Simulation summary

| crystal | space group | system | functional | remark | result | lab value |
|---|---|---|---|---|---|---|
| Mo$_{3}$Ti$_{5}$ | Im$\bar{3}$m | - | EAM (force field) | - | lowest optical phonon frequency at Γ (imaginary shown as negative) 97.36 cm^-1 | - |
| Ag$_{2}$Ga$_{2}$S$_{3}$Te | C2 | - | revPBE0 | - | computed band gap E$_{g}$ 2.61 eV | - |
| AlB2-type B$_{2}$Mn | - | - | PBEsol+SOC | - | magnetic moment per atom 0.00 μB/atom | saturation moment per atom 0.0633 μB (AlB2 type) |
| NTaV | P$\bar{3}$m1 | - | DFT (PBEsol) | - | heat of formation -0.95 eV atom⁻¹ | - |
| AsGa$_{3}$P$_{2}$ | P3m1 | - | DFT (PBEsol) | - | cell volume per atom 20.9 Å³/atom | - |
| Cl$_{2}$PoTe | C2/m | - | r2SCAN+D3(BJ) | - | maximum phonon frequency at Γ (simulation cell) 290.2 cm^-1; formation energy referenced to the C2/m phases of PoCl and TeCl -5.494 meV per atom | - |
| Cu$_{2}$KO$_{4}$V | I$\bar{4}$2m | - | HSE06 hybrid DFT | - | lowest optical phonon frequency at Γ (imaginary shown as negative) 29.07 cm^-1 | - |
| Li3NbSe3Te | R3m | - | r2SCAN meta-GGA | doubtful | directional harmonic mean hole mass ⟨1/m$_{h}$*⟩⁻¹ 1.545 m₀ | - |
| In$_{2}$La$_{3}$Si | P$\bar{3}$m1 | - | DFT (PBEsol) | without LO-TO splitting | highest optical phonon frequency at Γ 193 cm^-1 | - |
| LaN | P6$_{3}$/mmc | - | PET-OMat-S (machine-learned potential) | - | cell volume per atom 21.5 Å³/atom | LaN (Fm-3m): volume 18.30 Å³/atom (diffraction) |
| BaPtO3 | Cmcm | - | r2SCAN+D3(BJ) | - | cell volume per atom 13.6 Å³/atom | - |
| BaS$_{4}$SrTi | P2$_{1}$/m | - | HSE06 hybrid DFT | - | computed band gap E$_{g}$ 3.20 eV | - |
| Ti4BN3 | Pm-3m | on the lattice of Hf4BN3 | mBEEF | - | density of states within about 0.2 eV of the Fermi energy 0.431 states/eV per atom | - |
| Ge$_{2}$LaRh$_{2}$ | I4/mmm | - | HSE06 hybrid DFT | doubtful: it includes the strain energy of another functional's geometry | heat of formation -1.10 eV atom⁻¹ | - |
| ordered Sn$_{0.5}$Ge$_{0.5}$ | C2/m | at 2 GPa | HSE06 hybrid DFT | - | cell volume per atom 27.7 Å³/atom | - |
| Al$_{4}$HfNi$_{5}$ | P4/mmm | - | DFT (PBEsol) | - | lowest optical phonon frequency at Γ (imaginary shown as negative) 74.85 cm^-1; ρ$_{ph}$(300 K) in the ab plane 10.94 μΩ-cm; e-ph resistivity at 300 K (I ∥ c) 15.87 μΩ-cm; total EPC strength λ 0.447; electron MFP at 300 K 8.661 nm | - |
| HfMnRuRh | F-43m | - | HSE06 hybrid DFT | - | bulk modulus 188 GPa | - |
| Mg2Al2S3Te2 | P-3m1 | - | r2SCAN+D3(BJ) | - | computed band gap E$_{g}$ 2.64 eV | - |
| CdMgSTe | Pmm2 | -4.5% biaxial strain in the (001) plane | r2SCAN meta-GGA | - | cell volume per atom 27.9 Å³/atom | - |
| AlO$_{3}$Y | Imma | - | r2SCAN+D3(BJ)-ATM | - | heat of formation -3.67 eV atom⁻¹ | AlO3Y (perovskite, Pnma): formation enthalpy -1813.4 kJ/mol (298 K) |
| Ge$_{2}$O$_{3}$ | R$\bar{3}$ | - | HSE06 hybrid DFT | - | computed minimum direct energy gap 4.615 eV | - |
| Al$_{3}$BN$_{2}$P$_{2}$ | P3m1 | - | DFT (PBEsol) | - | cell volume per atom 14.1 Å³/atom | - |
| Ag$_{2}$I$_{4}$Pb | C2/m | - | DFT (PBEsol) | - | heat of formation -0.53 eV atom⁻¹ | - |
| GaMgTiZn | Pmmm | - | PET-OMat-S (machine-learned potential) | without LO-TO splitting | highest optical phonon frequency at Γ 307 cm^-1 | - |
| Pb2ZrTiO6 | Pm | - | DFT (PBEsol) | - | cell volume per atom 16.2 Å³/atom | - |
| In5P2As3 | I-4m2 | - | GFN1-xTB (tight binding) | - | elastic constant C$_{44}$ 22.12 GPa; ν (Hill average) 0.364; Vickers hardness (empirical model) 2.643 GPa; v$_{L}$ (polycrystal) 3.965 km s⁻¹; polycrystalline shear wave velocity 1.833 km s⁻¹; elastic Debye temperature θ$_{D}$ 203.8 K | - |
| Ga$_{2}$S$_{2}$Te | I4$_{1}$md | - | r2SCAN meta-GGA | - | maximum phonon frequency at Γ (simulation cell) 384.4 cm^-1 | - |
| MoPt2-type Pt$_{2}$W | - | -2.25% uniaxial strain along [100] | SCAN+rVV10 | - | computed band gap E$_{g}$ 0.00 eV | - |
| MoSi2-type AlAu$_{2}$ | - | +3% biaxial strain in the (110) plane | r2SCAN meta-GGA | - | cell volume per atom 16.7 Å³/atom | - |
| LaLuNb$_{2}$O$_{8}$ | I$\bar{4}$ | on the lattice of LaScNb2O8 | r2SCAN+D3(BJ)-ATM | - | computed minimum direct energy gap 4.452 eV | - |
| NbRh$_{5}$ | Cmmm | +2.4% biaxial strain in the (001) plane | DFT-LDA | - | computed band gap E$_{g}$ 0.00 eV | - |
| Ag$_{2}$BaTe$_{2}$ | I4/mmm | - | r2SCANh | - | computed band gap E$_{g}$ 1.57 eV | - |